Calculated properties

Q: What does AM05 give for BaWO3 [Pm-3m]?
A: The mean atomic volume is 13.0 A^3/atom.

Q: What does BEEF-vdW give for TaMo3Se7Te [P3m1] (under 3 GPa)?
A: The mean atomic volume is 21.1 A^3/atom.

Q: What does r²SCAN give for ordered Ga0.5Al2.5N2P [P3m1] (under 1.5 GPa)?
A: The mean atomic volume is 13.2 A^3/atom.

Q: What does vdW-DF3-opt1 give for RhGeO4 [Cmmm] (uniaxial strain ε = +1% along [010])?
A: The mean atomic volume is 10.1 A^3/atom.

Task: estimate the HISS result for ZrNbRuC [P-6m2].
Answer: mean atomic volume 14.3 A^3/atom

Task: estimate the DFT-LDA result for CaLaAu2As2 [P-3m1].
Answer: mean atomic volume 22.0 A^3/atom

Q: What does GGA-PBEsol give for Ga2NAs [P3m1] (+0.5% (0001) biaxial strain)?
A: The mean atomic volume is 16.7 A^3/atom.

Q: What does r2SCAN-L give for W10AgAu [C2/m]?
A: The mean atomic volume is 16.4 A^3/atom.

Q: What does DFT-LDA give for KZn2BSe3Cl2 [R32]?
A: The mean atomic volume is 24.2 A^3/atom.

Task: estimate the r2SCAN+D3(BJ) result for PbCl4 [C2/c] (under 4.5 GPa).
Answer: mean atomic volume 24.2 A^3/atom
In experiments on PbCl4 (C2/c) at ambient pressure, the volume is 30.40 Å³/atom (150 K, diffraction).

Task: estimate the HSE result for Ti2NbIr [Ama2].
Answer: mean atomic volume 15.9 A^3/atom

Task: estimate the GGA-PBEsol result for InP [P4_2/mnm].
Answer: mean atomic volume 26.8 A^3/atom
When InP (F-43m) is measured, the volume is 25.03 Å³/atom (diffraction).

Q: What does PET-OMat-S+D3(BJ) (machine-learned potential) give for cubic CdF2?
A: The mean atomic volume is 13.5 A^3/atom.
Measurements on it find a volume of 13.03 Å³/atom (diffraction).

Task: estimate the GGA-PBEsol result for B5N4P [I-4m2].
Answer: mean atomic volume 6.9 A^3/atom

Q: What does r2SCAN+rVV10 give for YScSeS [Cm]?
A: The mean atomic volume is 20.7 A^3/atom.

Q: What does PET-OMat-S (machine-learned potential) give for InO [I4/mmm] (at 8 GPa)?
A: The mean atomic volume is 17.5 A^3/atom.